Crystal  Space group  System  measured  Theory  Calculated energy gap [eV]
Ga2AlN2P  P3m1  +2% biaxial strain in the (11-20) plane  -  HSE06  0.00
AlVO4  C2/m  -  -  LDA+U  2.91
Te  P3121  at 0.5 GPa  Te (trigonal, P3121) at ambient pressure: band gap = 0.32 eV (quoted from earlier literature)  HSE06  0.78
YHfPt4Al2  P-6m2  -  -  HSE06  0.00